Simulation summary

With r2SCAN, we obtain for B2 barium sulphide (P = 3 GPa) (remark: doubtful) a hole mass (harmonic mean over directions) of 0.465 m_e.
Calculations on Li2MgSnTe4 (space group No. 82) with PBEsol yield a bulk modulus of 25 GPa.
With SG4, we obtain for Pd8HgGe2 (space group No. 12) a density of states within about 0.4 eV of the Fermi level of 0.432 states/eV per atom.
With HSE06, we obtain for LuBiC3N6 (space group No. 146) (-1% equibiaxial strain in (0001)) a calculated band gap of 3.85 eV.
With r2SCAN, we obtain for FeCdGe2As4 (space group No. 82) a volume of 23.8 Å³ per atom.
With r2SCAN, we obtain for Sr2NiTaO6 (space group No. 225) (AFM stacking of FM (001) layers) a calculated band gap of 0.00 eV.
With PBEsol, we obtain for Ni12In2AlGa (space group I4/mmm) (-0.8% biaxial strain in the (001) plane) a strain normal to the (001) plane of 1.087 %.
With optB88-vdW, we obtain for L10 PtFe (-0.8% equibiaxial strain in (001)) (remark: not the ground state) a density of states within about 0.4 eV of the Fermi level of 1.220 states/eV per atom and a largest spin moment on one atom of 2.856 μB. In the lab, PtFe (P4/mmm) shows an ordered moment of 2.8 μB (for Fe, by neutron diffraction, on a bulk sample).
With PBEsol, we obtain for SrGaSiH (space group P3m1) (+1.2% biaxial strain in the (10-10) plane) a volume of 18.6 Å³ per atom. Measurements on unstrained SrGaSiH (P3m1) find a volume of 19.00 Å³/atom (diffraction).
Calculations on LaYFe2CGe2 (space group No. 8) (+1% [100] uniaxial strain) with r2SCAN yield a longest distance from La to its first shell of neighbours of 2.722 Å and a mean transverse strain of -0.184 %.
Calculations on PbGeAs2O8 (space group No. 12) with SevenNet-l3i5 (machine-learned potential) yield a formation energy of -1.31 eV per atom.
With LDA, we obtain for MnFeRhGe (space group No. 216) (-2.4% biaxial (111) strain at constant perpendicular cell length) a density of states within about 0.2 eV of the Fermi level of 0.590 states/eV per atom, a mean Fermi velocity of 1.810 10⁵ m/s, a spin polarisation near the Fermi level of 93.69 %, a largest spin moment on one atom of 2.776 μB, a magnetocrystalline anisotropy (positive for an easy axis) of -0.017 meV/atom and a magnetocrystalline anisotropy per volume (positive for an easy axis) of -0.229 MJ/m³.